Calculated properties

formula & space group & system & method & result & measured \\
\hline
tantalum diarsenide (TaAs$_2$) & C2/m, monoclinic & - & DFT-PBEsol & a 9.347 angstrom; unit cell dimension b 3.374 angstrom; lattice parameter c 7.752 angstrom; density 10.35 g cm⁻³; average nearest-neighbour interatomic distance 2.596 angstrom; lattice parameter β (conventional cell) 119.7 degrees & a = 9.337, b = 3.385, c = 7.771 Å (monoclinic OsGe2-type, C2/m setting, powder XRD, on the paper's own axes), density = 10.34 g/cm³ (NbAs2 type, X-ray density, X-ray diffraction) \\
B$_2$FeNi & Pmn2$_1$, orthorhombic & - & DFT-PBE & a 3.075 angstrom; unit cell dimension b 5.195 angstrom; lattice parameter c 3.960 angstrom; density 7.149 g cm⁻³; average nearest-neighbour interatomic distance 1.966 angstrom; shortest interatomic distance 1.846 angstrom & - \\
PdPtSi$_2$ & Pmc2$_1$, orthorhombic & - & DFT (LDA) & a 3.536 angstrom; unit cell dimension b 5.933 angstrom; lattice parameter c 5.510 angstrom; density 10.28 g cm⁻³; average nearest-neighbour interatomic distance 2.406 angstrom; shortest interatomic distance 2.392 angstrom & - \\
rock-salt MgS & Fm-3m & - & DFT-PBE & a 5.227 angstrom; density 2.622 g cm⁻³; average nearest-neighbour interatomic distance 2.613 angstrom; mean nearest-neighbour (NN) distance of magnesium for a coordination number of 6 2.613 angstrom & a = 5.191 Å (face-centred cubic), density = 2.66 g/cm³ (NaCl type) \\
Al$_2$BaMg$_2$ & Cm, monoclinic & point defect Hg$_\text{Al}$ (next to 3 Al and 3 Mg), 1 of 12 replaced & DFT-PBE & a 13.59 angstrom; unit cell dimension b 4.521 angstrom; lattice parameter c 10.27 angstrom; ⟨d⟩ from the doped site to its 6 NNs 2.908 angstrom; change in average atomic volume 0.450 % & - \\
O$_6$Si$_2$Sn & C222, orthorhombic & - & DFT-PBEsol & a 5.213 angstrom; unit cell dimension b 9.537 angstrom; lattice parameter c 5.867 angstrom; density 3.084 g cm⁻³; average nearest-neighbour interatomic distance 1.652 angstrom; mean nearest-neighbour (NN) distance of tin for a coordination number of 4 1.927 angstrom & - \\
ordered CdSe$_{0.5}$Te$_{0.5}$ & P3m1, trigonal & - & DFT-PBE & a 4.518 angstrom; lattice parameter c 7.395 angstrom; density 5.481 g cm⁻³; average nearest-neighbour interatomic distance 2.725 angstrom; shortest interatomic distance 2.679 angstrom & - \\
post-perovskite calcium iridate & - & - & DFT-PBEsol & a 3.181 angstrom; unit cell dimension b 9.700 angstrom; lattice parameter c 7.269 angstrom & a = 3.136, b = 9.883, c = 7.299 Å (293 K, diffraction, on the paper's own axes) \\
cadmium orthotellurate (Cd$_3$TeO$_6$) & P2$_1$/c, monoclinic & point defect N$_\text{O}$ (site 2 of 3), 8.33% N substitution & DFT-PBEsol & a 5.540 angstrom; unit cell dimension b 5.664 angstrom; lattice parameter c 9.794 angstrom; average distance from the impurity site to its closest neighbour 2.013 angstrom; change in average atomic volume 0.776 % & - \\
Ga8PAs7 & Pm & Ge substituting for Ga (site 5 of 8), 12.5% Ge & DFT-PBEsol & a 6.885 angstrom; unit cell dimension b 4.027 angstrom; lattice parameter c 13.05 angstrom; ⟨d⟩ from the doped site to its 4 NNs 2.488 angstrom; change in average atomic volume 1.260 % & - \\
GaIn$_3$S$_2$Se$_2$ & P3m1, trigonal & point defect I$_\text{S}$ (site 1 of 2), 12.5% I substitution & PBE+D3(BJ) & a 3.918 angstrom; lattice parameter c 16.48 angstrom; ⟨d⟩ from the doped site to its 3 NNs 2.996 angstrom; change in average atomic volume 2.751 % & - \\
VMnO3 & R32 & - & DFT-PBEsol & a 5.059 angstrom; lattice parameter c 13.56 angstrom; density 5.103 g cm⁻³; average nearest-neighbour interatomic distance 1.960 angstrom; mean nearest-neighbour (NN) distance of manganese for a coordination number of 6 2.069 angstrom & - \\
orthorhombic CoMnSi & Pnma, orthorhombic & - & DFT-PBE & a 5.711 angstrom; unit cell dimension b 3.652 angstrom; lattice parameter c 6.863 angstrom; density 6.587 g cm⁻³; average nearest-neighbour interatomic distance 2.343 angstrom; shortest interatomic distance 2.259 angstrom & a = 5.863, b = 3.689, c = 6.859 Å (polycrystal, 295 K, X-ray diffraction, on the paper's own axes) \\
BiS$_2$Sb$_3$Te$_4$ & Cm, monoclinic & point defect N$_\text{S}$ (next to 3 Bi), 1 of 6 replaced & PBE+D3(BJ) & a 7.124 angstrom; unit cell dimension b 4.117 angstrom; lattice parameter c 19.60 angstrom; ⟨d⟩ from the doped site to its 3 NNs 2.276 angstrom; change in average atomic volume -1.891 % & - \\
copper aluminum ditelluride (CuAlTe$_2$) & P3m1, trigonal & point defect Cl$_\text{Te}$ (next to 3 Al and 1 Cu), 12.5% Cl substitution & DFT-PBEsol & a 4.251 angstrom; lattice parameter c 6.951 angstrom; ⟨d⟩ from the doped site to its 4 NNs 2.900 angstrom; change in average atomic volume 0.147 % & - \\
CsInTe3 & P21/c & - & DFT-PBEsol & a 7.888 angstrom; lattice parameter c 7.836 angstrom; density 5.211 g cm⁻³; average nearest-neighbour interatomic distance 2.996 angstrom; lattice parameter β (conventional cell) 96.79 degrees; shortest interatomic distance 2.779 angstrom & - \\
ordered GaSe$_{0.25}$S$_{0.75}$ & P3m1, trigonal & point defect Br$_\text{S}$ (site 2 of 3), 1 of 12 replaced & PBE+D3(BJ) & a 3.671 angstrom; ⟨d⟩ from the doped site to its 3 NNs 2.695 angstrom; change in average atomic volume 1.303 % & - \\
L10 GaTi & - & - & DFT-PBEsol & a 2.777 angstrom; lattice parameter c 3.913 angstrom & - \\
VOCl & - & sheet & DFT-PBEsol & a 3.284 angstrom; unit cell dimension b 3.847 angstrom; height difference Δz between the highest and lowest atoms 4.975 angstrom & - \\
O$_6$PbSnTi$_2$ & P4mm, tetragonal & point defect F$_\text{O}$ (1-fold site), 8.33% F substitution & DFT-r2SCAN & a 5.511 angstrom; lattice parameter c 4.306 angstrom; average distance from the impurity site to its closest neighbour 1.991 angstrom; change in average atomic volume -1.650 % & - \\
Mn$_5$Pt$_2$Re & P4/mmm, tetragonal & - & DFT-PBE & a 3.775 angstrom; lattice parameter c 7.357 angstrom & - \\
B2 cesium chloride & - & - & DFT-PBEsol & a 4.063 angstrom; density 4.169 g cm⁻³; average nearest-neighbour interatomic distance 3.518 angstrom; shortest interatomic distance 3.518 angstrom & a = 4.123 Å (CsCl type, 298 K), density = 3.988 g/cm³ (CsCl type) \\
C15 V$_2$Zr & Fd$\bar{3}$m, cubic & point defect Ti$_\text{Zr}$, 1 of 8 replaced & DFT-r2SCAN & a 7.310 angstrom; ⟨d⟩ from the doped site to its 16 NNs 3.005 angstrom; change in average atomic volume -1.052 % & - \\
O$_9$Pb$_3$Ti$_2$Zr & P4mm, tetragonal & point defect Bi$_\text{Pb}$ (site 1 of 3), 1 of 6 replaced & DFT-PBEsol & a 3.970 angstrom; lattice parameter c 12.48 angstrom; ⟨d⟩ from the doped site to its 4 NNs 2.329 angstrom; change in average atomic volume -0.049 % & - \\
Cd2Zn3S5 & Cm & Ga substituting for Cd (site 1 of 2), 1 in 6 & DFT-PBE & a 6.849 angstrom; unit cell dimension b 3.954 angstrom; lattice parameter c 16.62 angstrom; change in average atomic volume -0.231 % & - \\
molybdenum (Mo) & - & point defect Re$_\text{Mo}$, 3.12% Re substitution & DFT-PBE & a 3.160 angstrom; ⟨d⟩ from the doped site to its 8 NNs 2.734 angstrom; change in average atomic volume -0.222 % & - \\
MoN$_2$Ta & P$\bar{3}$m1, trigonal & point defect C$_\text{N}$, 12.5% C substitution & DFT-r2SCAN & a 2.907 angstrom; lattice parameter c 5.749 angstrom; ⟨d⟩ from the doped site to its 6 NNs 2.180 angstrom; change in average atomic volume 1.038 % & - \\
CCrN$_2$Ti$_2$ & P$\bar{3}$m1, trigonal & - & DFT-PBEsol & a 2.989 angstrom; lattice parameter c 7.139 angstrom & - \\
lithium sulfide (Li$_2$S) & Immm, orthorhombic & point defect P$_\text{S}$, +3.6% biaxial strain in the (110) plane, 1/16 doping & DFT-PBE & a 3.984 angstrom; unit cell dimension b 4.177 angstrom; lattice parameter c 5.907 angstrom; ⟨d⟩ from the doped site to its 8 NNs 2.570 angstrom; change in average atomic volume -0.286 % & - \\
GaN$_7$Sc$_5$Y & Cm, monoclinic & - & DFT-PBEsol & a 10.55 angstrom; unit cell dimension b 3.179 angstrom; lattice parameter c 9.645 angstrom; lattice parameter β (conventional cell) 96.75 degrees & - \\
Ta$_3$W$_5$ & Pmmm, orthorhombic & - & DFT-r2SCAN & a 3.211 angstrom; unit cell dimension b 4.529 angstrom; lattice parameter c 9.134 angstrom; density 18.28 g cm⁻³; average nearest-neighbour interatomic distance 2.767 angstrom; mean nearest-neighbour (NN) distance of tungsten for a coordination number of 8 2.780 angstrom & - \\
ε-zirconium dihydride & - & - & DFT-r2SCAN & a 3.529 angstrom; lattice parameter c 4.411 angstrom & a = 3.506, c = 4.455 Å (diffraction) \\